Calculations on BaAu3Ag2 (space group P6/mmm) with vdW-DF2 yield a volume of 25.8 Å³ per atom.
With PET-OMat-S+D3(BJ) (machine-learned potential), we obtain for Ca4Au4As3P (space group Cm) a volume of 21.2 Å³ per atom.
Calculations on Ba5 Ga1 (space group P4/mmm, No. 123) with HSE12s yield a volume of 55.9 Å³ per atom.
With rigid-ion Morse (force field), we obtain for O6 Si1 Sn1 Zn2 (space group R3, No. 146) a volume of 9.9 Å³ per atom.
Calculations on In2 N1 Ti6 (space group P-3m1, No. 164) with PBEsol yield a volume of 15.8 Å³ per atom.
Calculations on Cu5 La1 (space group F-43m, No. 216) with optB86b-vdW yield a volume of 15.3 Å³ per atom.
With PET-OMAD-S (machine-learned potential), we obtain for C1 Se1 Y2 (space group P63/mmc, No. 194) a volume of 19.6 Å³ per atom.
With rVV10, we obtain for Ir1 Mg1 Ti1 Zn1 (space group F-43m, No. 216) a volume of 15.6 Å³ per atom.
With rev-vdW-DF2, we obtain for LaSc2Ga3 (space group P4/mmm) a volume of 20.9 Å³ per atom.
Calculations on Bi2 O5 Ti1 (space group Cmc21, No. 36) with PBEsol yield a volume of 15.1 Å³ per atom.
With PET-OMat-S (machine-learned potential), we obtain for C1 Hf1 N2 Ti6 Zr2 (space group Cm, No. 8) a volume of 15.3 Å³ per atom.
With PBEsol, we obtain for B5 C1 Zr6 (space group P4/mmm, No. 123) a volume of 14.1 Å³ per atom.
With MACE-MPA-0 (machine-learned potential), we obtain for Ba2 Ga4 In1 Mg1 Zn2 (space group C222, No. 21) a volume of 24.4 Å³ per atom.
With r²SCAN+D3(BJ), we obtain for O2 Si1 (space group Ibam, No. 72) a volume of 12.6 Å³ per atom. Experimentally, O2 Si1 (P3221) has a volume of 12.57 Å³/atom (diffraction).
Calculations on Ag1 Pd1 Sc2 (space group Immm, No. 71) with SevenNet-0 (machine-learned potential) yield a volume of 19.3 Å³ per atom.
With PBEsol, we obtain for Cs2 K3 Na1 Rb2 S4 (space group Fmm2, No. 42) a volume of 32.6 Å³ per atom.
Calculations on RhCuTe4 (space group P2/m) (at 2 GPa) with PBEsol yield a volume of 22.8 Å³ per atom.
Calculations on Na2Ga2OSe3 (space group C2) (-1% uniaxial strain along [010]) with r2SCAN yield a volume of 22.3 Å³ per atom.
Calculations on As2 Ga2 In5 P5 (space group R3m, No. 160) with PET-MAD-S 1.6 (machine-learned potential) yield a volume of 24.9 Å³ per atom.
Calculations on Ag1 Ga2 Sc1 (space group P4/mmm, No. 123) with MACE-MPA-0 (machine-learned potential) yield a volume of 18.0 Å³ per atom.
Calculations on Al5 Nb1 Ti2 (space group Pmmm, No. 47) with HSE06 yield a volume of 15.9 Å³ per atom.
With vdW-DF-cx, we obtain for VRh7 (space group Fm-3m) a volume of 13.5 Å³ per atom.
With r2SCAN, we obtain for Co1 F6 Ru1 (space group R-3, No. 148) (at 3 GPa) a volume of 11.6 Å³ per atom.
Calculations on F6 Fr1 Ru1 (space group R-3, No. 148) with r2SCAN yield a volume of 18.5 Å³ per atom.